First-principles data

| compound | symmetry | case | functional | remark | result | experiment |
|---|---|---|---|---|---|---|
| LiO | P42/mnm | at p = 12 GPa | r2SCAN+D3(BJ)-ATM | - | lowest zone-centre optic mode frequency (negative when imaginary) -108.3 cm-1; ε∞ (isotropic average) 2.688; polarization-averaged long-wavelength refractive index 1.639; double refraction (ne − no) -0.171 | - |
| Y2AgO2 | I4/mmm | - | LDA (VWN) | - | D(E) averaged from about 0.2 eV below to about 0.2 eV above EF 0.212 states/eV per atom | - |
| Ni2PdO4 | Cmmm | - | r2SCAN | - | unit-cell edge length a 5.859 Å; cell parameter along the b axis 8.413 Å; lattice constant c 2.993 Å; crystal density 6.479 g/cm^3; mean nearest-neighbor separation 2.024 Å | - |
| Ti3C2Ge | P63/mmc | - | PBEsol | - | phonon-limited in-plane resistivity ρab at 300 K 13.90 μΩ cm; ρc (phonon-limited, 300 K) 19.36 μΩ cm; electron-phonon coupling parameter 0.247; 300 K electron mean free path 11.06 nm | resistivity 26 μΩ cm (295 K), resistivity 28.6 μΩ cm (ceramic) |
| LiScIrAs | F-43m | - | HSE06 | doubtful: it includes the strain energy of another functional's geometry | ΔHf -0.92 eV atom⁻¹ | - |
| SrIrNiP2 | I-4m2 | - | HSE06 | - | cell volume per atom 17.7 A^3/atom | - |
| Sc2Ru3Sn | P-3m1 | - | r2SCAN | - | cell volume per atom 16.2 A^3/atom | - |
| Tl2HgSiSe4 | I-42m | +3% biaxial strain in the (100) plane, other dimensions held | r2SCAN | without LO-TO splitting | highest-frequency Γ mode without LO–TO splitting 391 cm-1 | - |
| Ba3GeS3O2 | Cmm2 | - | r2SCAN | - | calculated band gap Eg 3.01 eV | - |
| TaNiCuAl | F-43m | - | RPA@r2SCAN | - | ΔHf -0.25 eV atom⁻¹ | - |
| CuHg2AlTe4 | I-4 | - | evGW@r2SCAN | - | calculated band gap Eg 0.72 eV | - |
| MgZr2Al | P4/mmm | - | BEEF-vdW | - | ΔHf -0.22 eV atom⁻¹ | - |
| CdZn4SSe4 | R3m | - | PBEsol | doubtful | static dielectric constant κ 10.5 | - |
| Ca3SnGe2Te6 | P1 | - | optB88-vdW | - | ΔHf -0.98 eV atom⁻¹ | - |
| TaIrZn | Imm2 | - | SOGGA | - | calculated band gap Eg 0.00 eV | - |
| K2AlTlI6 | R3 | - | PBEsol | - | lowest zone-centre optic mode frequency (negative when imaginary) 26.71 cm-1; ε∞ (isotropic average) 4.513; polarization-averaged long-wavelength refractive index 2.124 | - |
| NbMo2C2N | Amm2 | - | HISS | - | Debye temperature from elastic constants 849.9 K | - |
| gray Se | - | under uniaxial strain of +1% in the [0001] direction | rVV10 | without LO-TO splitting | highest-frequency Γ mode without LO–TO splitting 190 cm-1 | unstrained Se (trigonal selenium, P3121): highest zone-centre phonon 237 cm⁻¹ (single crystal, A1, Raman) |
| half-Heusler YNiBi | - | - | PBEsol | - | cell volume per atom 21.7 A^3/atom | - |
| PdPt5Ag2 | Immm | - | PBEsol | - | compression modulus 231 GPa | - |
| BaZnO2 | P3121 | -1% uniaxial strain along [1-100] | r2SCAN+rVV10 | - | elastic strain energy 0.468 meV atom⁻¹; σ (uniaxial, tension positive) -0.882 GPa | - |
| CaTl2SnSe4 | I-42m | - | BEEF-vdW | - | directionally averaged hole effective mass (harmonic mean) 0.535 m0; single-crystal elastic constant C11 33.82 GPa; single-crystal elastic constant C12 9.31 GPa; single-crystal elastic constant C13 12.78 GPa; single-crystal elastic constant C33 58.45 GPa | - |
| NbRh3In2 | P4/mmm | - | HSE06 | - | ΔHf -0.61 eV atom⁻¹ | - |
| TiNbCu2 | P4/mmm | - | PBEsol | - | single-crystal elastic constant C13 131.8 GPa; single-crystal elastic constant C33 247.2 GPa; single-crystal elastic constant C44 102.5 GPa; directionally averaged bare plasma frequency 6.373 eV; in-plane Drude plasma frequency 6.887 eV; ωp ∥ c 5.194 eV | - |
| CaBeSi | F-43m | - | PET-MAD-S 1.6+D3(BJ) (machine-learned potential) | without LO-TO splitting | highest-frequency Γ mode without LO–TO splitting 349 cm-1 | - |
| SrBi2O6 | P-31m | +1.5% (10-10) biaxial strain | r2SCAN | - | elastic strain energy 2.721 meV atom⁻¹; mean in-plane stress σ∥ (positive = tensile) 1.793 GPa | - |
| MgZr2C | R-3m | with the lattice vectors of MgTi2C | HSEsol | - | D(E) averaged from about 0.2 eV below to about 0.2 eV above EF 0.224 states/eV per atom; mean Fermi velocity ⟨vF⟩ 5.194 10⁵ m/s | - |
| Ag2SiTe3 | C2/c | - | HSE06 | - | d_avg (Te site to first-shell neighbours) 2.690 Å | - |
| TaCoAl5 | P4/mmm | - | HISS | - | cell volume per atom 14.9 A^3/atom | - |
| SrCaO2 | P-4m2 | - | HSEsol | doubtful: it includes the strain energy of another functional's geometry | energy of mixing ΔE_mix (reference states: CaO and SrO, both in space group F-43m) 13.47 meV atom⁻¹ | - |
| 8H-ZnS | - | at p = 3 GPa | r2SCAN | - | unit-cell edge length a 3.764 Å; lattice constant c 24.63 Å; crystal density 4.283 g/cm^3; mean nearest-neighbor separation 2.306 Å; shortest S–neighbor distance in the first coordination shell 2.305 Å; distance from sulfur to the furthest atom in its first coordination sphere 2.310 Å | ZnS (8H, P63mc) at ambient pressure: a = 3.82, c = 24.96 Å; ZnS (phase not stated) at ambient pressure: density 4.079 g/cm³ (300 K) |
| Sr2LaFeRu2O9 | P-3m1 | - | PBEsol | - | D(E) averaged from about 0.4 eV below to about 0.4 eV above EF 0.373 states/eV per atom; degree of spin polarisation around EF 0.70 %; shear modulus (VRH average) 82.65 GPa; Young's modulus E in the Hill approximation 215.6 GPa; single-crystal elastic constant C11 292.3 GPa; single-crystal elastic constant C12 124.7 GPa | - |